First-principles data

Compound  Space group  System  Theory  Remark  Result  measured
VPd<sub>3</sub>  #194  -  rVV10  -  μ<sub>orb</sub> of the most magnetic element 0.002 μB; VRH Poisson's ratio 0.344; longitudinal sound velocity v<sub>l</sub> (polycrystalline) 5.063 km s⁻¹; polycrystalline shear wave velocity 2.469 km s⁻¹; Θ<sub>D</sub> (elastic) 334.4 K  VPd3 (I4/mmm): longitudinal speed of sound = 5.14 km/s (by ultrasonic measurement, on a polycrystal), transverse speed of sound = 2.66 km/s (by ultrasonic measurement, on a polycrystal)
GeW<sub>4</sub>Se<sub>10</sub>  #164  -  rev-vdW-DF2  -  DOS near E<sub>F</sub> (about ±0.4 eV) 0.467 states/eV per atom  -
AuAg<sub>4</sub>Zn<sub>4</sub>  #139  -  DFT (PBEsol)  without LO-TO splitting  maximum zone-center phonon frequency (no LO-TO splitting) 165 1/cm  -
CaAlBr6  Fm-3m  -  r2SCAN+D4  doubtful: it includes the strain energy of another functional's geometry  formation energy from the elements -1.4 eV/atom  -
VPt<sub>2</sub>S<sub>6</sub>  #164  -  DFT-LDA  -  DOS near E<sub>F</sub> (about ±0.2 eV) 0.293 states/eV per atom; spin polarisation of the electronic states near the Fermi level 67.92 %; largest on-site spin moment 1.119 μB; magnetocrystalline anisotropy energy E<sub>MCA</sub> (positive favors an easy axis) 0.013 meV per atom; MCA energy density (+ easy axis, − easy plane) 0.114 MJ/m³; μ<sub>orb</sub> of the most magnetic element -0.025 μB  -
RuCo<sub>3</sub>Ni<sub>3</sub>  #160  +2.25% biaxial strain parallel to (0001)  mTASK  -  theoretical E<sub>gap</sub> 0.0 eV  -
In4P2AsSb  P3m1  -  DFT-LDA  -  cell volume per atom 27 Å³ per atom  -
Mn<sub>3</sub>Sn  #225  -4.5% [001] uniaxial strain, lateral dimensions fixed  PBEsol+DMFT  not the ground state  maximum long-time d-shell magnetic moment in the paramagnetic phase 2.834 μB; largest equal-time local magnetic moment of any d shell 3.153 μB  -
Al2B5N4As3  R3m  -  r2SCAN+rVV10  -  cell volume per atom 11 Å³ per atom  -
SrHOCl  #156  -  HSE06 hybrid DFT  -  theoretical lowest direct bandgap 6.324 eV; ΔE relative to C2/m 22.46 meV per atom  -
In<sub>3</sub>AsS<sub>3</sub>  #8  -  DFT-LDA  doubtful: it includes the strain energy of another functional's geometry  formation energy from the elements -0.5 eV/atom  -
MgSr  #221  -  HSE12+SOC  -  theoretical E<sub>gap</sub> 0.0 eV  -
AuCu<sub>3</sub>  #139  uniaxial [001] strain of +3%  DFT (PBEsol)  -  theoretical E<sub>gap</sub> 0.0 eV  unstrained AuCu3 (phase not stated): band gap = 0 eV (metallic, no gap)
Zr4TiO5  C2/m  -  BLYP  -  DOS near E<sub>F</sub> (about ±0.2 eV) 0.276 states/eV per atom  -
MgHg<sub>5</sub>S<sub>2</sub>Te<sub>4</sub>  #156  (0001) biaxial strain, ε<sub>∥</sub> = +2.4%, ε<sub>⊥</sub> = 0  DFT-LDA  -  strain energy E<sub>s</sub> 11.15 meV per atom; half-trace of the in-plane stress tensor (compression negative) 2.394 GPa  -
CaNi2AlGa  I-4m2  -  BEEF-vdW  -  cell volume per atom 17 Å³ per atom  -